First-principles data

When Mg2PbSeTe2 in Imm2, #44 is calculated with r²SCAN, the density is 4.617 g/cm³, the mean distance to the nearest neighbour is 2.761 Å, the lattice constant a is 4.498 Å, the lattice constant b is 4.715 Å, the lattice constant c is 20.01 Å and the mean distance from the Mg site to its 4 nearest neighbours is 2.755 Å. When cubic perovskite CaO3Zr is calculated with r²SCAN, the density is 4.274 g/cm³, the mean distance to the nearest neighbour is 2.228 Å, the lattice constant a is 4.115 Å and the mean distance from the Ca site to its 12 nearest neighbours is 2.909 Å. Measurements on CaO3Zr (Pm-3m) find a = 4.02 Å (diffraction). Measurements on CaO3Zr (perovskite type, Pnma) find a density of 4.621 g/cm³ (X-ray cell volume). When GePb4C5 in R3m is calculated with rev-vdW-DF2, the density is 7.966 g/cm³, the mean distance to the nearest neighbour is 1.939 Å, the lattice constant a is 3.528 Å, the lattice constant c is 55.77 Å and the mean distance from the Pb site to its first shell of neighbours is 2.455 Å. When hcp Co in P63/mmc is calculated with PBEsol, the density is 9.477 g/cm³, the mean distance to the nearest neighbour is 2.436 Å, the lattice constant a is 2.453 Å, the lattice constant c is 3.963 Å and the mean distance from the Co site to its 12 nearest neighbours is 2.444 Å. When it is measured, the density is 8.9 g/cm³ (α, hexagonal) and a = 2.51 Å (hexagonal). We ran r²SCAN on CrMoO6 in P4/mbm, #127 and found that its density is 4.163 g/cm³, its mean distance to the nearest neighbour is 1.839 Å, its lattice constant a is 5.133 Å, its lattice constant c is 7.387 Å and its mean distance from the Cr site to its 6 nearest neighbours is 1.813 Å. When O8Sb2Zn3 in C2/c, #15 is calculated with PBE, the density is 4.555 g/cm³, the mean distance to the nearest neighbour is 1.908 Å, the lattice constant a is 8.931 Å, the lattice constant b is 6.233 Å, the lattice constant c is 15.30 Å and the β of the conventional cell is 103.7 °. When ideal beta-cristobalite GeO2 is calculated with LDA, the density is 2.827 g/cm³ and the shortest distance from Ge to another atom is 1.709 Å. Experimentally, GeO2 (phase not stated) has a density of 4.228 g/cm³ (298 K). We ran PBE on B20 NiSi (+1.5% uniaxial strain parallel to [110]) and found that its density is 6.223 g/cm³, its mean distance to the nearest neighbour is 2.370 Å, its shortest distance from Si to its first shell of neighbours is 2.360 Å, its longest distance from Si to its first shell of neighbours is 2.465 Å and its mean transverse strain is -0.582 %. Measurements on unstrained NiSi (B31 (MnP type), Pnma) find a density of 5.86 g/cm³. We ran PBEsol on Hg8S5Se3 in P3m1, #156 and found that its density is 7.756 g/cm³, its mean distance to the nearest neighbour is 2.568 Å, its lattice constant a is 4.228 Å, its lattice constant c is 27.69 Å and its mean distance from the Hg site to its 4 nearest neighbours is 2.592 Å. We ran r²SCAN on Bi2Na in Fd-3m, #227 and found that its density is 7.100 g/cm³, its mean distance to the nearest neighbour is 3.507 Å, its lattice constant a is 9.379 Å and its mean distance from the Na site to its 16 nearest neighbours is 3.932 Å. We ran PBEsol on Ge2HfN4 in R3m, #160 and found that its density is 8.016 g/cm³, its mean distance to the nearest neighbour is 1.983 Å, its lattice constant a is 6.020 Å, its lattice constant c is 15.04 Å and its mean distance from the Hf site to its first shell of neighbours is 2.098 Å. We ran rVV10 on AlAs4B3 in C2/m, #12 and found that its density is 3.946 g/cm³, its mean distance to the nearest neighbour is 2.031 Å, its lattice constant a is 12.02 Å, its lattice constant b is 6.967 Å, its lattice constant c is 9.276 Å and its β of the conventional cell is 128.9 °. We ran LDA on B1 AgF (-2.4% uniaxial strain parallel to [001]) and found that its density is 7.696 g/cm³, its mean distance to the nearest neighbour is 2.337 Å, its shortest distance from F to its first shell of neighbours is 2.337 Å, its longest distance from F to its first shell of neighbours is 2.420 Å and its mean transverse strain is 1.099 %. Experiment gives unstrained AgF (Fm-3m) a density of 7.076 g/cm³ (293 K). When double perovskite AgBr6Cs2In in Fm-3m, #225 is calculated with PBEsol, the density is 4.944 g/cm³, the mean distance to the nearest neighbour is 2.935 Å, the lattice constant a is 10.91 Å and the mean distance from the In site to its 6 nearest neighbours is 2.696 Å. In the lab, it shows a = 11 Å (cubic double perovskite, powder, XRD). We ran PBE on alpha-BW in I41/amd, #141 and found that its density is 15.43 g/cm³, its mean distance to the nearest neighbour is 2.110 Å, its lattice constant a is 3.142 Å, its lattice constant c is 16.98 Å and its mean distance from the W site to its 7 nearest neighbours is 2.358 Å. Experiment gives it a density of 15.2 g/cm³ (298 K) and a = 3.115, c = 16.92 Å (α-MoB type, tetragonal). When inverse Heusler CoGeMn2 (+0.5% uniaxial strain parallel to [001]) is calculated with PBEsol (remark: doubtful), the density is 8.892 g/cm³, the mean distance to the nearest neighbour is 2.447 Å, the shortest distance from Co to its first shell of neighbours is 2.447 Å, the longest distance from Co to its first shell of neighbours is 2.447 Å and the mean transverse strain is -0.206 %. We ran PBE on Ga7AlN2As6 in R3m and found that its density is 5.041 g/cm³, its mean distance to the nearest neighbour is 2.286 Å, its lattice constant a is 3.860 Å, its lattice constant c is 76.04 Å and its mean distance from the As site to its 4 nearest neighbours is 2.431 Å. We ran PBE on W2VGeSi5 in Cm and found that its density is 8.482 g/cm³, its mean distance to the nearest neighbour is 2.598 Å, its lattice constant a is 8.561 Å, its lattice constant b is 3.227 Å, its lattice constant c is 9.669 Å and its β of the conventional cell is 112.2 °. When CaLu2S4 in Fd-3m, #227 is calculated with PBE, the density is 4.737 g/cm³, the mean distance to the nearest neighbour is 2.696 Å, the lattice constant a is 11.33 Å and the mean distance from the Ca site to its 4 nearest neighbours is 2.695 Å. In the lab, CaLu2S4 (Yb3S4 type, Pnma) shows a density of 5.43 g/cm³ (X-ray density, X-ray diffraction). We ran PBE+D3(BJ) on SrSe2 in I4/mmm and found that its density is 4.776 g/cm³, its mean distance to the nearest neighbour is 2.689 Å, its lattice constant a is 4.134 Å, its lattice constant c is 9.989 Å and its mean distance from the Sr site to its 8 nearest neighbours is 3.170 Å. We ran PBE on LaNb2O8Sc in C2, #5 and found that its density is 5.428 g/cm³, its mean distance to the nearest neighbour is 1.962 Å, its lattice constant a is 7.104 Å, its lattice constant b is 11.14 Å, its lattice constant c is 5.123 Å and its β of the conventional cell is 131.3 °. We ran PBE on GeNi2Pd2Si3 in Pm, #6 and found that its density is 7.171 g/cm³, its mean distance to the nearest neighbour is 2.375 Å, its lattice constant a is 5.468 Å, its lattice constant b is 3.447 Å, its lattice constant c is 5.984 Å and its β of the conventional cell is 90.08 °. When Al5Ta in P6322, #182 is calculated with r²SCAN, the density is 5.494 g/cm³, the mean distance to the nearest neighbour is 2.776 Å, the lattice constant a is 4.971 Å, the lattice constant c is 8.921 Å and the mean distance from the Ta site to its 12 nearest neighbours is 2.822 Å. When Al2IP in P-6m2, #187 is calculated with rev-vdW-DF2, the density is 3.253 g/cm³, the mean distance to the nearest neighbour is 2.525 Å, the lattice constant a is 3.865 Å, the lattice constant c is 16.72 Å and the mean distance from the I site to its first shell of neighbours is 2.667 Å.